First-principles data

compound  space group  case  method  remark  result  expt.
K6MgSi8  R-3  -  DFT-HSE06  -  calculated least direct gap 2.25 eV  -
ThNiSn intermetallic  Pnma  -  DFT-r2SCAN  -  density 10.35 g/cm³; energy above competing phases 145 meV/atom; cohesive energy 5.21 eV/atom; states at Fermi level 0.36 per eV per atom  -
Ag5SbS4Cl2  Amm2  -  DFT-HSE06  -  calculated band gap 1.74 eV  -
VCrReMn intermetallic  P4/nmm  no spin  DFT-r2SCAN  -  density 11.47 g/cm³; cohesive energy 4.70 eV/atom; states at Fermi level 1.093 per eV per atom  -
gold tin arsenide (AuSnAs)  C2  -  DFT-HSE06  -  calculated least direct gap 0.83 eV  -
LaPd2Ga intermetallic  Cmcm  -  DFT-r2SCAN  -  magnetic moment 0.00 μB per atom  -
UNiSn  F-43m  -  DFT-PBE  -  density 10.53 g/cm³; cohesive energy 4.92 eV/atom; states at Fermi level 1.871 per eV per atom  -
cobalt beryllium arsenide (Co3Be4As)  R-3m  no spin  DFT-r2SCAN  -  density 6.43 g/cm³; cohesive energy 4.10 eV/atom; states at Fermi level 0.461 per eV per atom  -
SnCsO2F  P4/mmm  -  DFT-r2SCAN  -  density 6.55 g/cm³; energy above competing phases 303 meV/atom; cohesive energy 4.06 eV/atom; states at Fermi level 0.04 per eV per atom  -
lutetium actinium scandium oxide (LuAc2ScO6)  P2_1/c  -  DFT-HSE06  -  calculated least direct gap 6.09 eV; density 8.76 g/cm³; energy above competing phases 8 meV/atom  -
HgTlO2Cl  C2/m  -  DFT-HSE06  -  formation energy -0.53 eV per atom  -
MnLi2SiO4  Pm  -  r2SCAN+U  -  volume 10.7 Å³ per atom  MnLi2SiO4 (Pmn21): volume = 10.52 Å³/atom (295 K, diffraction)
cesium silver oxide (CsAgO)  I4/mmm  -  DFT-r2SCAN  -  density 5.23 g/cm³; energy above competing phases -71 meV/atom; cohesive energy 3.00 eV/atom  CsAgO (KAgO type, I-4): density = 5.26 g/cm³ (X-ray density)
nickel beryllium phosphide (Ni7Be6P2)  R-3m  -  DFT-r2SCAN  -  density 6.15 g/cm³; cohesive energy 4.52 eV/atom; states at Fermi level 0.52 per eV per atom  -
Pb3Tl4Te2Se3  R-3m  -  r2SCAN+rVV10  -  magnetic moment 0.00 μB per atom  -
Ti2Sc3GeSi2  Cmcm  -  DFT-PBE  -  volume 18.1 Å³ per atom  -
sodium niobium selenide (NaNbSe2)  P6_3/mmc  -  r2SCAN+rVV10, fully quasi-harmonic  -  mean linear thermal expansion at 300 K in the full quasi-harmonic approximation by r2SCAN 12.6 10⁻⁶/K  -
Cr2Li3SiF12  Fddd  -  r2SCAN+U  the magnetic order is undecided  magnetic moment 0.39 μB per atom  -
LiFeCl3  Amm2  transition: Curie  r2SCAN linear response  -  Curie-Weiss temperature by linear response -52 K; magnon bandwidth by linear response 21 meV; spin-wave stiffness by linear response 45 meV Å²  -
Fe2O3  I-4m2  -  DFT-PBE  -  formation energy -1.15 eV per atom  Fe2O3 (trigonal, R-3c): formation enthalpy = -822.2 kJ/mol (293 K)
strontium gold silicide (SrAuSi3)  I4mm  -  DFT-PBE  -  volume 19.7 Å³ per atom  -
Mn2OCl4  P-1  -  DFT-r2SCAN  -  magnetic moment 0.00 μB per atom  -
cesium iridium tin arsenide (CsIr2SnAs)  I4mm  -  DFT-r2SCAN  -  magnetic moment 0.00 μB per atom  -
Y3Si2O6Cl5  C2/m  -  DFT-HSE06  -  calculated band gap 6.14 eV  -